SrTiO3 (space group #38), -0.8% uniaxial strain along [100]
functional: r²SCAN
calculated band gap: 2.38 eV
experiment: unstrained SrTiO3 (cubic perovskite, Pm-3m): band gap 3.2 eV

SrC2N2Se2 (space group #15), -3.6% uniaxial strain along [001]
functional: PBEsol
energy relative to the unstrained cell: 3.425 meV/atom
uniaxial stress, positive in tension: -1.476 GPa

BaSnS3 (space group #194)
functional: PBE
volume: 26.6 Å³ per atom

ordered Sn0.5Ge0.5 (space group #166), +1% biaxial strain in the (0001) plane
functional: PET-MAD-S 1.6 (machine-learned potential)
energy relative to the unstrained cell: 1.431 meV/atom
mean in-plane stress, positive in tension: 0.799 GPa

ordered ZnS0.25Se0.5Te0.25 (space group #82), +2.25% uniaxial strain along [100], other dimensions held
functional: Stillinger-Weber (force field)
energy relative to the unstrained cell: 4.059 meV/atom
uniaxial stress, positive in tension: 2.437 GPa

Ru3Pt (space group Pmm2)
functional: PBEsol
formation energy: 0.04 eV per atom

Cs2LiGaH4F2 (space group #12), +1% uniaxial strain along [001]
functional: PBEsol
mean electron effective mass: 0.59 electron masses

antiperovskite Sc3BPb
functional: PET-OMat-S (machine-learned potential)
volume: 20.5 Å³ per atom
experiment: volume 19.75 Å³/atom (diffraction)

MnCl2 (space group #12), +1.5% shear strain between [010] and [100]
functional: LDA+U
largest spin moment on one atom: 4.569 μB

Na6SiSe (space group #187)
functional: MACE-MPA-0 (machine-learned potential)
elastic constant C44: 7.20 GPa

ZrNb3C4 (space group #166)
functional: LDA
density of states within about 0.2 eV of the Fermi level: 0.325 states/eV per atom

CdV2O6 (space group Fm-3m)
functional: PBE
lattice constant a: 7.490 Å
density: 4.905 g/cm³
mean distance to the nearest neighbour: 1.959 Å
shortest distance from V to its first shell of neighbours: 1.872 Å
longest distance from V to its first shell of neighbours: 1.872 Å
experiment: CdV2O6 (C2/m): density 4.28 g/cm³